First-principles data

tetragonal Bi1 I2 La1 O2 (P4mm), isolated sheet, 3L
functional: r2SCAN+rVV10
calculated band-gap energy: 0.80 eV

Ga6 Se5 Te1, isolated sheet
functional: HSE06+D3(BJ)
calculated band-gap energy: 2.54 eV

monoclinic ordered AlAs0.75Sb0.25 (Cm)
functional: HSE06@PBE
calculated band-gap energy: 1.64 eV

zinc-blende GaN (F-43m), (110) surface, 15.9 Å film
functional: PBEsol
calculated band-gap energy: 1.56 eV
observed: bulk GaN (zincblende, F-43m): band gap = 3.3 eV (low temperature)

trigonal Cr1 Se1 Te1 (P3m1), isolated sheet, 2L
functional: PBEsol
calculated band-gap energy: 0.00 eV

monoclinic ordered Hf0.5Zr0.5Se2 (C2/m)
functional: rev-vdW-DF2
remark: doubtful: the gap is so narrow that the bands may be crossed or inverted
calculated band-gap energy: 0.12 eV

GeBiSbTe4 (P21/m), sheet, 1 layer
functional: rev-vdW-DF2
calculated band-gap energy: 0.90 eV
observed: bulk GeBiSbTe4 (trigonal, R-3m): band gap = 0.2 eV

monoclinic ordered W0.5Mo0.5O2 (Cm), isolated sheet, 5L
functional: HSEsol
calculated band-gap energy: 1.44 eV

trigonal Ga6 S2 Se3 Te1 (P321)
functional: PBE0
calculated band-gap energy: 2.58 eV

rhombohedral ordered Mg0.8Cd0.2S (R3m), (11-20) facet, 4.1-Å-thick slab
functional: PBE
calculated band-gap energy: 3.15 eV

B1 lead(II) selenide, (110) facet, 13.2-Å-thick slab
functional: WC
calculated band-gap energy: 0.90 eV
observed: bulk PbSe (Fm-3m): band gap = 0.28 eV (300 K)

ZrSnS4 (P2/m), sheet, 1 layer
functional: r2SCAN+D3(BJ)
calculated band-gap energy: 0.66 eV

orthorhombic Ge (germanium) (Cmcm), (001) facet, 6.6 Å film with H-terminated surfaces
functional: r2SCAN
remark: doubtful: the k-points may have missed a band edge, or a crossing of bands
calculated band-gap energy: 0.89 eV

Sr2OS (R-3m), (11-20) surface, 4.0 Å film
functional: LDA
calculated band-gap energy: 2.76 eV

B3NP2 (Imm2)
functional: SCAN
calculated band-gap energy: 0.95 eV

orthorhombic As2 Ga3 Sb1 (Imm2)
functional: PBE0@PBE
calculated band-gap energy: 1.33 eV

orthorhombic ordered Hf0.5Zr0.5C (Pmmn), (010) facet, 9.3-Å-thick slab
functional: PBEsol
calculated band-gap energy: 0.00 eV

orthorhombic Fe2 Ru1 (Fmmm)
functional: PBEsol
calculated band-gap energy: 0.00 eV

monoclinic ordered W0.5Mo0.5Se2 (Pm)
functional: HSE06@PBE
calculated band-gap energy: 1.26 eV
observed: W0.5Mo0.5Se2 (monolayer, P63/mmc): optical gap = 1.57 eV (monolayer, 300 K, photoluminescence)

orthorhombic Cu1 Ir1 Ni1 Ru1 (Pmm2), (110) facet, 6.5-Å-thick slab
functional: LDA
calculated band-gap energy: 0.00 eV

trigonal Cd2 P2 Sr1 (P-3m1)
functional: WC
calculated band-gap energy: 0.58 eV
observed: band gap = 1.29 eV (a direct gap, at 298 K, by photoluminescence, on a powder)

rhombohedral Be4 Cd1 S3 Se2 (R3m)
functional: LAK
calculated band-gap energy: 2.87 eV

CaMnO3 (Pnma), (100) surface, 7.9 Å film
functional: LDA
remark: not the ground state; doubtful: the gap is so narrow that the bands may be crossed or inverted
calculated band-gap energy: 0.02 eV
observed: bulk CaMnO3 (Pnma): optical gap = 1.55 eV (at room temperature, from the onset of optical conductivity)

tetragonal Ba1 Eu1 O2 (P4/mmm)
functional: PBE+D4+U
calculated band-gap energy: 0.68 eV

1T-titanium(IV) telluride, isolated sheet, 1L nanosheet
functional: PBE+D3(BJ)
calculated band-gap energy: 0.00 eV
observed: bulk TiTe2 (P-3m1): band gap = 0 eV (metallic, no gap)

cubic RuTe2 (ruthenium ditelluride) (Pa-3), (001) facet, 6.5-Å-thick slab
functional: PBE0@PBE
calculated band-gap energy: 1.62 eV
observed: bulk RuTe2 (Pa-3): band gap = 0.39 eV (single crystal, optical absorption)

monoclinic Al1 Ga1 N4 Sc1 Y1 (Cm)
functional: HSE06
calculated band-gap energy: 2.39 eV

FeRh (iron rhodium), slab cut parallel to the (110) plane, thickness ≈ 8 Å, Mg substituted for the outermost Fe
functional: PBE
calculated band-gap energy: 0.00 eV

rutile germanium oxide, (001) facet, 7.2-Å-thick slab
functional: GLLB-SC
calculated band-gap energy: 2.62 eV
observed: bulk GeO2 (rutile, P42/mnm): band gap = 4.68 eV

In (Im-3m), (110) surface, 5.4 Å film
functional: PBEsol
calculated band-gap energy: 0.00 eV
observed: bulk In (phase not stated): band gap = 0 eV (a metal, no gap)

TiMoSi2 (P21/m), (010) surface, 5.9 Å film
functional: LDA
calculated band-gap energy: 0.00 eV

modified-fluorite ruthenium oxide, (110) facet, 3.4-Å-thick slab
functional: AM05
calculated band-gap energy: 0.00 eV
observed: bulk RuO2 (rutile, P42/mnm): band gap = 0 eV (metallic, no gap)